* tetragonal ordered Mg$_{0.4}$Zn$_{0.6}$O in I$\bar{4}$m2: OFR2 computed VBM–CBM gap 1.39 eV; vs lab value: Mg0.4Zn0.6O (alloy, wurtzite, P63mc): optical gap 4.35 eV (film, 298 K, approximate, excitonic absorption edge, barrier layers, optical transmittance)
* trigonal ordered Mg$_{0.25}$Cd$_{0.75}$S in P3m1, +3% uniaxial strain along [0001]: HSEsol computed VBM–CBM gap 2.34 eV
* hexagonal WCoGe in P6$_3$mc: WC computed VBM–CBM gap 0.00 eV
* cubic TiNb$_2$Ru in F$\bar{4}$3m, at 9 GPa: HSE06 computed VBM–CBM gap 0.00 eV
* tetragonal ZnAu$_2$Al in P4/mmm, on the lattice of MgAu2Al: HISS+SOC computed VBM–CBM gap 0.00 eV
* orthorhombic ScZnAlO$_4$ in Imma: DD-PBE0 computed VBM–CBM gap 6.09 eV
* orthorhombic As$_2$OS$_2$ in Cmc2$_1$: r2SCAN+D3(BJ) computed VBM–CBM gap 1.45 eV
* monoclinic HPbSI in C2/m: evGW@r2SCAN computed VBM–CBM gap 3.05 eV
* hexagonal LaCuO$_2$ in P6$_3$/mmc, -0.5% biaxial strain in the (0001) plane: PBE0 computed VBM–CBM gap 4.69 eV
* rock-salt NaCl in Fm-3m, +1.6% biaxial strain in the (110) plane: WC computed VBM–CBM gap 4.92 eV; vs lab value: unstrained NaCl (Fm-3m): band gap 8.5 eV
* chalcopyrite AgAlS$_2$, +2.4% biaxial strain in the (001) plane: EV93 computed VBM–CBM gap 2.58 eV; vs lab value: unstrained AgAlS2 (I-42d): band gap 3.13 eV (single crystal, room-temperature gap)
* monoclinic Zn$_2$SnTe$_2$Se$_2$ in P2: PBEsol+U computed VBM–CBM gap 0.00 eV
* monoclinic ordered Ba$_{0.5}$Sr$_{0.5}$MoO$_4$ in Pm, -1.6% biaxial strain in the (100) plane: HSE06 computed VBM–CBM gap 5.70 eV; vs lab value: Ba0.5Sr0.5MoO4 (alloy, I41/a): band gap 4.71 eV (nanostructure, UV-visible absorption)
* orthorhombic IrGe in Pnma: AM05 computed VBM–CBM gap 0.00 eV; vs lab value: band gap 0 eV (a metal, no gap)
* Sc2HfCu in P4/mmm, +0.5% uniaxial strain along [001]: r2SCAN computed VBM–CBM gap 0.00 eV
* Hf2SnS3Se3 in P3m1: r2SCAN+rVV10 computed VBM–CBM gap 0.50 eV
* powellite (CaMoO$_4$): GW (G₀W₀@r2SCAN) computed VBM–CBM gap 5.53 eV; vs lab value: band gap 4.5 eV (tetragonal scheelite, single crystal, optical absorption)
* monoclinic ordered CsIn$_{0.5}$Ga$_{0.5}$Se$_2$ in C2: HSE06 computed VBM–CBM gap 3.24 eV
* cubic Zr$_4$CO$_3$ in Pm$\bar{3}$m: MS2 computed VBM–CBM gap 0.00 eV
* Mn3Fe2 in P4/mmm: LDA computed VBM–CBM gap 0.00 eV
* NbCu2 in Immm: WC computed VBM–CBM gap 0.00 eV
* rhombohedral ordered Cd$_{0.4}$Hg$_{0.6}$Te in R3m: optB88-vdW computed VBM–CBM gap 0.00 eV
* tetragonal ordered Mg$_{1.5}$Cd$_{1.5}$Zn$_2$Sn in I4/mmm: r2SCAN computed VBM–CBM gap 0.00 eV
* InGa7Se6S2 in P3m1, -2% uniaxial strain along [11-20]: rVV10 computed VBM–CBM gap 0.45 eV